Ba2PdTl (space group Amm2) by r2SCAN meta-GGA -> V/N 36.7 A^3/atom
SrPd3Zn2 (space group P6/mmm) by r2SCAN meta-GGA -> V/N 18.5 A^3/atom
CsGaGe5AsTe (space group Amm2) by r2SCAN meta-GGA -> V/N 27.5 A^3/atom
NaSnP (space group R3m) by r²SCAN+rVV10 -> V/N 25.6 A^3/atom
PbBi2Po4 (space group R-3m) by r²SCAN+rVV10 -> V/N 36.5 A^3/atom
Ba2ZnAs2 (space group Ibam) by r²SCAN+rVV10 -> V/N 30.2 A^3/atom; vs measured: volume = 30.14 Å³/atom (200 K, diffraction)
TlSrCuI4 (space group Pnma) by r²SCAN+rVV10 -> V/N 37.1 A^3/atom
K2Li2HfTe4 (space group C2/m) by r2SCAN meta-GGA -> V/N 30.1 A^3/atom